Simulation summary

* CsRbAu2Se2 (Amm2), (010) surface, 3.6 Å film: GGA-PBE mean distance to the nearest neighbour 2.791 Å, distance between the film's outermost nuclei 0.000 Å, shortest distance between two atoms 2.471 Å
* SbBr3 (C2/m), sheet, 4 layers: optB88-vdW electron affinity 4.5 eV
* PtCoMo₂Si₈ (P2/m, monoclinic): DFT-LDA volume 15 Å³ per atom
* CoSnO₃ (cobalt metastannate) (R3̄, rhombohedral): r²SCAN net moment 0.6 μB per atom
* diamond (carbon), (111) face, H-terminated 16.5 Å slab: HSE06@PBE ionization potential 4.0 eV
* LuNbO₄ (lutetium orthoniobate) (P2/c, monoclinic): HSE06@PBE calculated widest gap near the Fermi level 5.470 eV, calculated gap between filled and empty levels 5.470 eV
* PbBr₂ (plumbous bromide) (R3̄m, rhombohedral), 2D slab, 3-layer: DFT-LDA electron affinity 4.7 eV
* Ge₂Sb₄SeTe₇ (Cm, monoclinic): r2SCAN+rVV10 lattice constant a 27.93 Å, lattice constant b 4.214 Å, lattice constant c 7.289 Å, density 6.234 g/cm³, mean distance to the nearest neighbour 2.943 Å, β of the conventional cell 94.91 °
* InN (F-43m), Mg substituting for In, 1 in 16: GGA-PBEsol (remark: doubtful: it includes the strain energy of another functional's geometry) substitution energy -0.2 eV
* WTa (Imma, orthorhombic), (010) face, slab thickness = 6.8 Å: DFT-LDA work function 5.0 eV
* HfSiC₂ (R3m, rhombohedral): DFT-LDA calculated smallest direct gap 1.170 eV
* Sb₂S₃ (diantimony trisulfide) (R3̄m, rhombohedral): PBE+D3(BJ) lattice constant a 3.879 Å, lattice constant c 27.20 Å
* BiSc3Se2Te2S2, sheet: revTPSS (remark: doubtful: it includes the strain energy of another functional's geometry) energy of mixing from BiSc3Se2Te4 and BiSc3Se2S4 as such sheets 14.71 meV/atom
* Al₂Ga₂InAs₄P (Cm, monoclinic): GGA-PBE density 4.406 g/cm³, mean distance to the nearest neighbour 2.464 Å, lattice constant a 13.52 Å, lattice constant b 4.082 Å, lattice constant c 10.01 Å, β of the conventional cell 119.3 °
* In3GaSe2S2 (Pm): PBE+D3(BJ) hole mass (harmonic mean over directions) 0.198 m_e, shear modulus (Hill average) 16.36 GPa, Young's modulus (Hill average) 41.31 GPa, highest zone-centre vibration of the computed cell 299.0 cm⁻¹, energy of mixing from In3GaSe4 and In3GaS4 in the Pm structure 5.487 meV/atom
* Cd₅ZnMg₂O₈ (Cm, monoclinic): GGA-PBEsol volume 14 Å³ per atom
* BiSbSe₂Te, neutral selenium-on-tellurium antisite (next to 2 Bi and 4 Sb) in a sheet, simulation box of 20 atoms: GGA-PBE electron affinity 4.6 eV
* AlGa₂SbAs₂ (Imm2, orthorhombic), (010) face, slab thickness = 18.8 Å: GGA-PBE calculated band gap 0.6 eV
* Ge2SeTe (Cm), (010) surface, 10.1 Å film: r²SCAN calculated smallest direct gap 1.169 eV
* TiPtSe2Te2 (Cm), sheet, 3 layers: DFT-LDA density of states within about 0.2 eV of the Fermi level 0.217 states/eV per atom
* ScIn2AlN4 (Pmmm): GGA-PBE mean electron mass 0.14 electron masses
* CaPd2Si2 (I4/mmm), (100) surface, 8.3 Å film: GGA-PBEsol work function 4.2 eV
* Al₃SbP₂ (Cc, monoclinic), neutral phosphorus vacancy (site 2 of 2), simulation box of 36 atoms: HSEsol (remark: doubtful) net spin moment of the cell 0.500 μB, largest spin moment on one atom 0.063 μB
* NiSi (nickel monosilicide) (Pmmn, orthorhombic): r²SCAN volume 11 Å³ per atom [lab value: NiSi (Pnma): volume 12.09 Å³/atom (diffraction)]
* Nb₅Hf₃C₂N₆ (Amm2, orthorhombic): r²SCAN energy of formation -1.4 eV per atom
* Al7P4As3 (R3m), Sn substituting for P (site 1 of 4), 25% Sn: GGA-PBE (remark: doubtful) net spin moment of the cell 0.306 μB, largest spin moment on one atom 0.107 μB
* CuGaS₂ (copper thiogallate) (Pmn2₁, orthorhombic): r²SCAN lattice constant a 3.779 Å, lattice constant b 7.499 Å, lattice constant c 5.305 Å
* CuAgO (Cmme, orthorhombic), neutral silver vacancy, simulation box of 24 atoms: GGA-PBE mean outward shift of the defect site's first shell of neighbours -0.099 Å, largest shift of a host atom 0.100 Å
* Mg₇SiN₆ (Ibam, orthorhombic): PET-OMAD-S (machine-learned potential) volume 11 Å³ per atom
* MoVC (Cm, monoclinic), at a (112̄0) biaxial strain of +1%: DFT-LDA density of states within about 0.4 eV of the Fermi level 0.518 states/eV per atom
* TaS2, sheet: optB88-vdW mean in-plane Young's modulus of the sheet 108.9 N/m
* ZnCdBeSe₃ (P3m1, trigonal): r²SCAN volume 23 Å³ per atom